Simulation summary

Calculations on a sheet of monoclinic Pt4Se7Te (space group Cm) (2 layers) with optB88-vdW yield a D(E) averaged from about 0.2 eV below to about 0.2 eV above E_F of 0.201 states/eV per atom. Calculations on the (11-20) surface of CdHgTe2 (space group P3m1) (6.9 Å film) with LAK yield a computed energy gap of 1.66 eV. Calculations on the (11-20) surface of CSi3 (space group R3m) (8.3 Å film) with DFT (PBE) (remark: doubtful: it includes the strain energy of another functional's geometry) yield a γ_surf of 0.87 J m⁻². With DFT (PBE), we obtain for B2 ruthenium aluminide a Poisson's ratio from the Hill-averaged bulk and shear moduli of 0.278, a longitudinal sound speed in the polycrystalline material of 6.637 km/s, an aggregate shear-wave velocity V_S of 3.679 km/s and a Debye temperature from elastic constants of 511.8 K. As measured, RuAl (Pm-3m) has a Poisson's ratio of 0.28 (polycrystal, experimental column of Table 8). With DFT (PBE), we obtain for a neutral H interstitial in LaGaSc2O6 (space group R3) (40-atom cell) (remark: doubtful) a net spin magnetisation per cell of 0.969 Bohr magnetons. With SevenNet-l3i5 (machine-learned potential), we obtain for CuBi2 (space group I4/mcm) an enthalpy of formation of 0.15 eV atom⁻¹. Calculations on trigonal magnesium silicon nitride(11-20) (space group P3m1) (9.3 Å film) with SevenNet-0 (machine-learned potential) yield a γ_surf of 0.88 J m⁻². With revPBE+D3(BJ), we obtain for a sheet of orthorhombic GeAsSe (space group Pnna) (3 layers) an electron affinity χ of 3.85 eV. With DFT (PBE), we obtain for Bi3SbSn4O14 (space group R-3m) an enthalpy of formation of -1.38 eV atom⁻¹. With PBE+D3(BJ), we obtain for a sheet of tetragonal cadmium chloride (space group P-4m2) (2 layers) a mean nearest-neighbour (NN) spacing of 2.497 angstrom. Calculations on the (11-20) surface of VNbCN (space group P3m1) (5.8 Å film) with DFT (PBEsol) yield a γ_surf of 2.90 J m⁻². Calculations on rhombohedral ZnBe3S2Se2 (space group R3m) with DFT (PBEsol) yield an average electron effective mass of 0.38 m0. With PBE+D3, we obtain for elpasolite-type InAgCs2F6(110) (6.4 Å film) an ionisation energy of 6.07 eV. With LDA (VWN), we obtain for rhombohedral Sn2Li5 (space group R-3m) a D(E) averaged from about 0.2 eV below to about 0.2 eV above E_F of 0.177 states/eV per atom. With r2SCAN+rVV10, we obtain for a neutral vacant N site in orthorhombic AlTi2N (space group Cmcm) (under -0.5% of biaxial strain in the (10-10) plane (on the ordered crystal's own axes), 32-atom cell, from the pure elements) (remark: doubtful: it includes the strain energy of another functional's geometry) a defect formation energy of 5.12 eV. Calculations on rhombohedral chromium(III) fluoride(10-10) (space group R-3c) (7.1 Å film) with HSE06 hybrid DFT yield a net magnetization of 0.75 μB per atom. Calculations on Li substituting for Zn in rhombohedral zinc silicon nitride (space group R-3m) (1 in 7) with r2SCAN meta-GGA yield a computed maximum gap around the Fermi energy of 3.320 eV and a computed ε(lowest unoccupied) − ε(highest occupied) of 0.000 eV. Calculations on SnSi4C3Ge2 (space group P3m1) with DFT (PBEsol) yield an a-axis lattice constant of 3.468 angstrom and a unit cell dimension c of 14.71 angstrom. With HSE06@PBE, we obtain for orthorhombic AlIn2P2As(100) (space group Imm2) (4.2 Å film) an electron affinity χ of 3.35 eV. With DFT (PBE), we obtain for a (0001) film of silver (about 7 Å thick, with Au for the outermost Ag) a work function Φ of 5.00 eV. With PBE+D3(BJ), we obtain for monoclinic SnTiSSe3 (space group Pm) a D(E) averaged from about 0.2 eV below to about 0.2 eV above E_F of 0.266 states/eV per atom, a Hill shear modulus of 16.92 GPa, an E_Hill of 43.43 GPa and a Poisson's ratio from the Hill-averaged bulk and shear moduli of 0.283. With MACE-MPA-0 (machine-learned potential), we obtain for Cd substituting for Al in AlNb2C MAX phase (under -0.75% of biaxial strain in the (0001) plane (on the ordered crystal's own axes), 1 in 8) a substitution energy of 1.31 eV. With optB88-vdW, we obtain for nickeline (nickel arsenide) (remark: doubtful) an average band velocity magnitude at E_F of 5.399 10⁵ m/s. With r2SCAN meta-GGA, we obtain for a sheet of InAlSe2 a max. Γ phonon freq. (computed cell) of 380.6 1/cm.